With DFT-PBE, we obtain for sodium zinc arsenide (NaZnAs) [P4/nmm, tetragonal] (+1.5% biaxial strain parallel to (001)) (remark: without LO-TO splitting) a top zone-centre optical mode of 212 cm^-1.
Calculations on Al2NP [R3m] (+1% uniaxial strain along [1-100], other dimensions held) with PET-OMAD-S (machine-learned potential) (remark: without LO-TO splitting) yield a top zone-centre optical mode of 640 cm^-1.
With MACE-MPA-0 (machine-learned potential), we obtain for CuPt-ordered GaAlAs2 (at p = 0.5 GPa) (remark: without LO-TO splitting) a top zone-centre optical mode of 334 cm^-1.
Calculations on MgHgS2 [R3m] (-1.5% biaxial strain in the (0001) plane) with PET-MAD-S 1.6 (machine-learned potential) (remark: without LO-TO splitting) yield a top zone-centre optical mode of 339 cm^-1.
Calculations on Ga2SiTe [P3m1] (+2% biaxial strain in the (0001) plane, other dimensions held) with DFT (LDA) (remark: without LO-TO splitting) yield a top zone-centre optical mode of 358 cm^-1.
With revPBE+D3(BJ), we obtain for wurtzite AlP [P63mc] (remark: without LO-TO splitting) a top zone-centre optical mode of 451 cm^-1.
Calculations on ZrHfN2 [P4/mmm] (on the lattice of ZrTiN2) with MACE-MPA-0 (machine-learned potential) (remark: without LO-TO splitting) yield a top zone-centre optical mode of 549 cm^-1.
Calculations on NaAgClBr [R3m, rhombohedral] with MACE-MPA-0 (machine-learned potential) (remark: without LO-TO splitting) yield a top zone-centre optical mode of 154 cm^-1.
With DFT (LDA), we obtain for tetragonal cesium superoxide (remark: without LO-TO splitting) a top zone-centre optical mode of 1208 cm^-1. In experiments on it, the highest zone-centre phonon is 1137 cm⁻¹ (300 K, Raman).
With PET-MAD-S 1.6 (machine-learned potential), we obtain for indium yttrium aluminum nitride (In2YAlN4) [Cm, monoclinic] (remark: without LO-TO splitting) a top zone-centre optical mode of 677 cm^-1.
Calculations on Na2Ca2AsSb [P4mm, tetragonal] with PET-OMat-S (machine-learned potential) (remark: without LO-TO splitting) yield a top zone-centre optical mode of 216 cm^-1.
Calculations on Pt3NiGe2Si2 [Pm, monoclinic] with SevenNet-l3i5 (machine-learned potential) (remark: without LO-TO splitting) yield a top zone-centre optical mode of 362 cm^-1.
Calculations on SnGeSi4N8 [Pm] with DFT-PBE (remark: without LO-TO splitting) yield a top zone-centre optical mode of 1039 cm^-1.
Calculations on wurtzite gallium antimonide ([11-20] axis strained by +2.4%, remaining dimensions unchanged) with SevenNet-l3i5 (machine-learned potential) (remark: without LO-TO splitting) yield a top zone-centre optical mode of 173 cm^-1. Experiment gives GaSb (F-43m) a highest zone-centre phonon of 226 cm⁻¹ (by Raman scattering, on a bulk sample).
Calculations on hafnium niobium sulfide (Hf3NbS8) [I-42m, tetragonal] with SevenNet-l3i5 (machine-learned potential) (remark: without LO-TO splitting) yield a top zone-centre optical mode of 379 cm^-1.
Calculations on the Ru-Ag-Cu-In compound RuAgCuIn [Pmmm, orthorhombic] with SevenNet-0 (machine-learned potential) (remark: without LO-TO splitting) yield a top zone-centre optical mode of 195 cm^-1.